crystal, symmetry, measured, theory, result
GaAlN2, Pmn21, -, DFT-PBE, lattice constant a 3.172 Å; lattice constant b 5.495 Å; lattice constant c 5.136 Å; density 4.627 g/cm³; mean distance to the nearest neighbour 1.915 Å; shortest distance from Ga to its first shell of neighbours 1.955 Å
NiFe, R-3m, "NiFe (alloy, Fm-3m): ordered moment 2.6 μB (for Fe, neutron diffuse scattering)", DFT-PBE, density of states within about 0.2 eV of the Fermi level 0.891 states/eV per atom; mean Fermi velocity 3.542 10⁵ m/s; spin polarisation near the Fermi level -48.49 %; largest spin moment on one atom 2.455 μB